Simulation summary

Task: estimate the MS2 result for AlB2-type HfB2 [P6/mmm] (at 16 GPa).
Answer: cell volume per atom 9 Å³/atom
When HfB2 (P6/mmm) at ambient pressure is measured, the volume is 9.90 Å³/atom (diffraction).

Task: estimate the PET-OMat-S (machine-learned potential) result for LaAu3SiAl [P2/m].
Answer: polycrystalline shear modulus in the Voigt-Reuss-Hill approximation 38.23 GPa, polycrystalline Young's modulus (Hill) 101.5 GPa, Poisson's ratio (Hill) 0.328, longitudinal wave velocity of the polycrystalline aggregate 3.695 km s⁻¹, polycrystalline transverse sound velocity 1.870 km s⁻¹ and θ_D from elastic constants 230.4 K